First-principles data

Within PBEsol, BeMg2Zn2Te5 [R3m] (-1.2% uniaxial strain along [1-100]) is found to have a V/N of 28.6 Å^3/atom.
Within LDA, AuSn2In [P4/mmm] is found to have a V/N of 22.4 Å^3/atom.
Within HSE12, Mg2ZrLi [P4/mmm] is found to have a density of electronic states g(E) within roughly 0.2 eV on either side of the Fermi level of 0.557 states/eV per atom and an average Fermi velocity of 5.387 10⁵ m/s.
In the lab, unstrained GaPO4 (P3121) shows a band gap of 7.1 eV. GaPO4 [I-4] (+1.5% uniaxial strain along [110]) was studied in PBEsol+D3, where its theoretical lowest direct band-gap energy E_dir equals 5.027 eV.
Within PBEsol on HSE06 bands + SOC, ordered YSc0.5In0.5N2 [Cmmm, orthorhombic] (uniaxial strain ε = -1% along [010]) is found to have an electron mobility averaged over all directions at 300 K of 265.5 cm² V⁻¹ s⁻¹, an electron mobility along the stress direction at 300 K of 105.4 cm² V⁻¹ s⁻¹, a μ_n (⊥ stress, avg., 300 K) of 345.5 cm² V⁻¹ s⁻¹, a directionally averaged hole mobility at 300 K of 70.47 cm² V⁻¹ s⁻¹, a longitudinal hole mobility μ_h (along the stress, T = 300 K) of 96.48 cm² V⁻¹ s⁻¹ and a μ_p (⊥ stress, avg., 300 K) of 57.46 cm² V⁻¹ s⁻¹.
C8PbSi7 [F-43m, cubic] was studied in HSE12, where its theoretical lowest direct band-gap energy E_dir equals 2.560 eV.
As measured, Bi2Se2Te (R-3m) has a volume of 29.43 Å³/atom (diffraction). Within r2SCAN+rVV10, tetradymite-type Bi2Se2Te is found to have a V/N of 30.9 Å^3/atom.
Al2BN2P [Imm2, orthorhombic] was studied in PBEsol, where its lowest zone-center optical phonon frequency (negative if imaginary) equals 244.2 cm-1.
B1 SSc (uniaxial strain ε = +3.6% along [110]) was studied in HSEsol (remark: without LO-TO splitting), where its ω_max(Γ) equals 346 cm-1.
Within rVV10, ordered Mg1.5Zn0.5GeO3 [Pm, monoclinic] is found to have a density ρ of 4.208 g/cc, a mean nearest-neighbour (NN) spacing of 2.004 angstrom, an a-axis length of 3.752 angstrom, a lattice parameter b of 4.217 angstrom, a unit cell dimension c of 9.464 angstrom and a ∠(a, c) of the conventional cell of 90.33 degrees.
In2SnTe [I-42d, tetragonal] was studied in PET-OMAD-S (machine-learned potential) (remark: without LO-TO splitting), where its ω_max(Γ) equals 190 cm-1.
Within r2SCAN, RuTi2 [Cmcm, orthorhombic] is found to have a theoretical E_gap of 0.00 eV.
Within WC, Na2AuCoO4 [Cm] (-0.75% biaxial strain in the (100) plane) is found to have a largest single-site spin moment (m_max) of 1.522 μ_B.
Within r2SCAN+rVV10, In3Ni2 [P-3m1, trigonal] (under biaxial strain of +1% in the (11-20) plane) is found to have a density of electronic states g(E) within roughly 0.2 eV on either side of the Fermi level of 0.309 states/eV per atom, a strain energy of 2.078 meV per atom and an average in-plane stress (σ_xx + σ_yy)/2 (tensile > 0) of 1.927 GPa.
Within HSE06, HfMo3V2 [Cmmm, orthorhombic] (remark: doubtful: it includes the strain energy of another functional's geometry) is found to have a ΔE_f of 0.03 eV per atom.
Within SevenNet-l3i5 (machine-learned potential), PdAuMg [I4mm] (remark: doubtful: the cell is unstable against strain in DFT) is found to have a c11 of 85.81 GPa, a c12 of 94.61 GPa, a c13 of 90.60 GPa, a c33 of 137.3 GPa and a c44 of 38.26 GPa.